Cd5ZnTe6 [R3] / LDA / calculated max. energy gap near E_F: 0.523 eV / calculated highest occupied to lowest unoccupied eigenvalue gap: 0.523 eV
Sb2S2Se [C2/m], neutral S vacancy defect (Vac_S) (2-fold site), 30-atom cell / HSEsol / calculated max. energy gap near E_F: 0.522 eV; vs lab value: Sb2S2Se (alloy, Pnma): band gap 1.42 eV (film, optical transmission)
Tl3BO3 [P63/m], Si substituting for B, 1 in 4 / HSE06 / calculated max. energy gap near E_F: 1.456 eV / calculated highest occupied to lowest unoccupied eigenvalue gap: 0.000 eV
In2GaAl5N8 [Cm], neutral N vacancy defect (Vac_N) (site 7 of 8), 32-atom cell / PBEsol / calculated max. energy gap near E_F: 1.681 eV / calculated highest occupied to lowest unoccupied eigenvalue gap: 0.000 eV
ScGa4Al3N8 [Cm] / HSE06 / calculated max. energy gap near E_F: 4.030 eV / calculated highest occupied to lowest unoccupied eigenvalue gap: 4.030 eV
Cu2PtC6N8H6 [P-3m1] / rVV10 / calculated max. energy gap near E_F: 2.155 eV / calculated highest occupied to lowest unoccupied eigenvalue gap: 2.155 eV
KInW2O8 [P-3m1], neutral O self-interstitial (O_i), 36-atom cell / HSE06 / calculated max. energy gap near E_F: 5.294 eV / calculated highest occupied to lowest unoccupied eigenvalue gap: 5.294 eV
Ga4P3As [I-42m], Zn replacing Ga (Zn_Ga), 25% Zn / MN12-L / calculated max. energy gap near E_F: 1.382 eV / calculated highest occupied to lowest unoccupied eigenvalue gap: 0.000 eV; vs lab value: GaP0.75As0.25 (alloy, F-43m): band gap 2.12 eV (300 K, indirect, single-crystal epitaxial film, optical measurement)
Cd5ZnSe5Te [Pmm2], neutral Cd vacancy (site 3 of 5), 24-atom cell / DD-RSH-CAM / calculated max. energy gap near E_F: 2.120 eV / calculated highest occupied to lowest unoccupied eigenvalue gap: 2.120 eV
GeSi3 [Pmm2], Sb replacing Ge (Sb_Ge), 1 in 8 / HSE06 / calculated max. energy gap near E_F: 0.517 eV / calculated highest occupied to lowest unoccupied eigenvalue gap: 0.000 eV
Ga3Al3AsSb5 [P3m1] / HSE06 / calculated max. energy gap near E_F: 0.889 eV / calculated highest occupied to lowest unoccupied eigenvalue gap: 0.889 eV
Cu2GeSe3 [Cmc2_1], S replacing Se (S_Se) (next to 3 Cu and 1 Ge), 1 in 18 / HSE12 / calculated max. energy gap near E_F: 1.162 eV / calculated highest occupied to lowest unoccupied eigenvalue gap: 1.162 eV; vs lab value: undoped Cu2GeSe3 (tetragonal): band gap 0.79 eV (77 K, photoconductivity)
perovskite SrSnO3 [Pnma], S replacing O (S_O) (5-fold site), 4.17% S / GW (G₀W₀@r2SCAN) / calculated max. energy gap near E_F: 3.540 eV / calculated highest occupied to lowest unoccupied eigenvalue gap: 3.540 eV; vs lab value: undoped SrSnO3 (perovskite, Pnma): optical gap 4.06 eV
MgGa2SnAs4 [I-42m] / B1WC / calculated max. energy gap near E_F: 1.076 eV / calculated highest occupied to lowest unoccupied eigenvalue gap: 1.076 eV
La3BiO3 [C2/m], Sr replacing La (Sr_La) (site 1 of 3), 1 in 18 / r2SCAN+rVV10 / calculated max. energy gap near E_F: 0.785 eV / calculated highest occupied to lowest unoccupied eigenvalue gap: 0.000 eV
MnBiSe2I [C2/m] / GW (G₀W₀@r2SCAN) (remark: not the ground state) / calculated max. energy gap near E_F: 1.599 eV / calculated highest occupied to lowest unoccupied eigenvalue gap: 1.599 eV
Ba2SrCaTe4 [P2/m], As replacing Te (As_Te) (next to 3 Ba, 2 Ca and 1 Sr), 12.5% As / r²SCAN / calculated max. energy gap near E_F: 1.043 eV / calculated highest occupied to lowest unoccupied eigenvalue gap: 0.128 eV
K2LiAlH6 [Fm-3m], Na substituting for Li, 1 in 4 / DD-RSH-CAM / calculated max. energy gap near E_F: 4.473 eV / calculated highest occupied to lowest unoccupied eigenvalue gap: 4.473 eV
Cd2ZnSeTe2 [I-4m2], neutral Te on the Se site (Te_Se), 30-atom cell / HSE06 / calculated max. energy gap near E_F: 1.575 eV / calculated highest occupied to lowest unoccupied eigenvalue gap: 1.575 eV
Ga8Se3S5 [P1] / HSE06+D3(BJ) / calculated max. energy gap near E_F: 1.989 eV / calculated highest occupied to lowest unoccupied eigenvalue gap: 1.989 eV
ilmenite MgTiO3, Er replacing Ti (Er_Ti), 1 in 8 / PBEsol / calculated max. energy gap near E_F: 2.488 eV / calculated highest occupied to lowest unoccupied eigenvalue gap: 0.688 eV; vs lab value: undoped MgTiO3 (geikielite, R-3): band gap 3.7 eV
TaOCl2Br [C2/m] / RS-DDH / calculated max. energy gap near E_F: 4.548 eV / calculated highest occupied to lowest unoccupied eigenvalue gap: 4.548 eV
AcHO2 [P2_1] / HISS / calculated max. energy gap near E_F: 5.740 eV / calculated highest occupied to lowest unoccupied eigenvalue gap: 5.740 eV
GeSi2 [Fmmm], neutral Si vacancy defect (Vac_Si) (site 3 of 3), 60-atom cell / HSE06 / calculated max. energy gap near E_F: 0.221 eV / calculated highest occupied to lowest unoccupied eigenvalue gap: 0.000 eV